Computed values

crystal	space group	case	theory	remark	result	observed
CdSSeSr	R3m	-	sX-LDA	-	calculated lowest direct bandgap 2.308 eV	-
Ca2Y6Ga3Si	I4mm	-	SevenNet-l3i5 (machine-learned potential)	doubtful: it relaxed to a cell whose proportions differ from the given one's by over 8%	G_Hill 15.32 GPa; E_VRH 41.07 GPa; c11 66.33 GPa; c12 24.60 GPa; c13 36.10 GPa; c33 61.56 GPa	-
Zn3SSe2	P3m1	-	r2SCAN-L	-	formation energy -0.83 eV/atom	-
S3SnSr	Pnma	on the lattice of CaSnS3	HISS	-	calculated lowest direct bandgap 1.998 eV	-
Hf4ZnC2P	P-6m2	-	MACE-MPA-0 (machine-learned potential)	-	average volume per atom 15.8 A^3/atom	-
Al2IrPt2	P-3m1	-	PET-OMAD-S (machine-learned potential)	-	average volume per atom 15.0 A^3/atom	-
HgPdZr	P4/nmm	-	DFT-r2SCAN	-	formation energy -0.41 eV/atom	-
Ga2InLaPd	I-4m2	-	DFT-r2SCAN	-	density of electronic states g(E) within roughly 0.2 eV on either side of the Fermi level 0.402 states/eV per atom	-
B6PSb5	P31m	-	DFT-r2SCAN	-	formation energy 0.22 eV/atom	-
IrLiTe2	R-3m	-	MACE-MPA-0 (machine-learned potential)	without LO-TO splitting	top zone-centre optical mode 159 cm-1	-
IrMo7	Pm-3	-	DFT-PBEsol	-	electrical resistivity at 300 K 28.6 μΩ cm	-
KZnSb	P4/nmm	-	PET-OMAD-S (machine-learned potential)	-	c44 12.31 GPa; VRH Poisson's ratio 0.254; polycrystalline longitudinal elastic wave velocity v_l 3.091 km s⁻¹; isotropic aggregate V_S 1.776 km s⁻¹; Debye temperature derived from elastic moduli 193.6 K	-
TeZn	-	+4.5% shear strain between [001] and [110]	DFT-r2SCAN	without LO-TO splitting	top zone-centre optical mode 180 cm-1	unstrained TeZn (F-43m): highest zone-centre phonon 176.8 cm⁻¹ (inelastic neutron scattering at room temperature)
CsSbCl6	R-3	+1.2% biaxial strain in the (0001) plane	DFT-r2SCAN	-	energy relative to the unstrained structure 0.521 meV atom⁻¹; mean biaxial stress (tension positive) 0.213 GPa	-
Si	C2/m	-1% uniaxial strain along [100]	spline MEAM (force field)	-	energy relative to the unstrained structure 0.595 meV atom⁻¹; uniaxial stress (+ tensile, − compressive) -0.863 GPa	-
BiO6SbSr	P312	+1.5% uniaxial strain along [11-20]	r2SCAN0	-	calculated lowest direct bandgap 4.344 eV	-